DFT results

Compound & Space group & Case & Theory & Remark & B0 [GPa] & measured \\
\hline
MoPtGe & Pnma, No. 62 & - & PET-OMat-S (machine-learned potential) & - & 199 & - \\
vanadium dioxide (VO₂) & C2/m, No. 12 & on the lattice of MnO2 & MACE-MPA-0 (machine-learned potential) & - & 173 & unstrained VO2 (monoclinic M1, P21/c): bulk modulus = 194 GPa (single crystal, 300 K, single-crystal XRD equation of state) \\
Fr2AsOF5 & I4mm & - & PET-MAD-S 1.6 (machine-learned potential) & - & 23 & - \\
Co₅WSi₄ & P4/mmm, No. 123 & - & DFT-r2SCAN & - & 250 & - \\
ordered Ga₀.₃₇₅Al₀.₆₂₅As₀.₃₇₅Sb₀.₆₂₅ & R3m, No. 160 & - & PET-OMat-S (machine-learned potential) & - & 52 & - \\
PbGeTeO₆ & P6̄c2, No. 188 & - & MACE-MPA-0 (machine-learned potential) & - & 93 & - \\
CaTiN₂O₈ & P3̄, No. 147 & - & DFT-PBEsol & - & 74 & - \\
Pb₅Mg₂Se₂Te₅ & R3m, No. 160 & - & MACE-MPA-0 (machine-learned potential) & - & 42 & - \\
MnTe & P63/mmc & - & DFT-PBEsol & not the ground state & 45 & MnTe (F-43m): bulk modulus = 37 GPa (film, from Brillouin-scattering elastic constants) \\
AuCuIn2Bi4 & P3m1 & - & PET-MAD-S 1.6 (machine-learned potential) & - & 60 & - \\
LuCu₄ & I4/m, No. 87 & - & DFT-r2SCAN & - & 112 & - \\
SnZn₄SeTe₄ & I4/mmm, No. 139 & - & PET-MAD-S 1.6 (machine-learned potential) & - & 55 & - \\
TaIr₂ & Fd3̄m, No. 227 & - & DFT-r2SCAN & - & 320 & - \\
fluorite neptunium dioxide & - & - & DFT-PBEsol & - & 221 & bulk modulus = 200 GPa \\
HfZr₂Pt₂NiAl₃ & Ima2, No. 46 & - & SevenNet-l3i5 (machine-learned potential) & - & 145 & - \\
Rh₃Au & Cmmm, No. 65 & - & PET-OMAD-S (machine-learned potential) & - & 241 & - \\
YNiAlGa & Cmc2₁, No. 36 & - & DFT-PBEsol & - & 100 & - \\
ordered Hg₀.₇₅Zn₀.₂₅S & Amm2, No. 38 & - & PET-OMAD-S (machine-learned potential) & - & 62 & - \\
C₄H₆Se₄ & P2₁/c, No. 14 & on the lattice of C4H6S4 & r2SCAN+D3(BJ) & - & 25 & - \\
HgGa2S2Se2 & P1 & - & DFT-r2SCAN & - & 41 & - \\
TiMn₄In & F4̄3m, No. 216 & - & PET-OMat-S (machine-learned potential) & - & 148 & - \\
PbTe₂ & Pa3̄, No. 205 & - & DFT-PBEsol & - & 34 & - \\
Zr2V2C3N & R-3m & - & DFT-HSE06 & - & 283 & - \\
Fe₃Al₅ & P4/mmm, No. 123 & - & DFT-PBEsol & - & 163 & - \\